SevenNet-l3i5 (machine-learned potential) run on CrHfF6 (Fm-3m) finished: frequency of the lowest Γ-point optical mode (negative values denote imaginary frequencies) = -39.45 1/cm
revPBE run on Ba2TiSnO6 (Pmm2), at 3 GPa (remark: doubtful) finished: directional harmonic mean hole mass ⟨1/m_h*⟩⁻¹ = 1.134 m₀
PET-OMAD-S (machine-learned potential) run on MgGeN2 (R3m), -2% biaxial strain in the (0001) plane finished: strain energy E_s = 9.774 meV/atom, average of the two in-plane principal stresses (tension taken as positive) = -6.894 GPa
PET-OMAD-S (machine-learned potential) run on TiSiC2 (R3m), -1.6% [0001] uniaxial strain finished: volume = 11.6 Å3/atom
GW (G0W0 from PBE) run on WSSe (P-3m1), -1.5% [11-20] uniaxial strain finished: computed E_gap = 1.13 eV; vs experimental value: WSSe (P3m1): optical gap 1.89 eV (film, 1 layer, 4 K, reflectance contrast and photoluminescence)
LDA run on GeSiO4 (P2_1) finished: average electron effective mass = 0.53 m₀
vdW-DF run on MgBi2TiO6 (R-3), +1.5% biaxial strain in the (0001) plane finished: computed minimum vertical band gap = 2.299 eV
HSEsol run on Sc2Se2Te, sheet finished: IP = 6.20 eV
LAK run on SrPbHf2O6 (Pmm2), on the lattice of BaPbHf2O6 (remark: doubtful) finished: directional harmonic mean hole mass ⟨1/m_h*⟩⁻¹ = 1.763 m₀
PBE+D3(BJ) run on Sn4S7Se (Cm) finished: minimum first-shell coordination distance d_min of Se = 2.694 Å, longest Se bond length in the first coordination shell = 2.698 Å
PBE+D3(BJ) run on Al4Se3Te3 (P2/m), +1.5% biaxial strain in the (001) plane finished: longest Te bond length in the first coordination shell = 2.883 Å, strain component in the direction normal to (001) = -1.691 %
r2SCAN+rVV10 run on TiTaS4 (P-3m1) finished: E_form = -1.41 eV/atom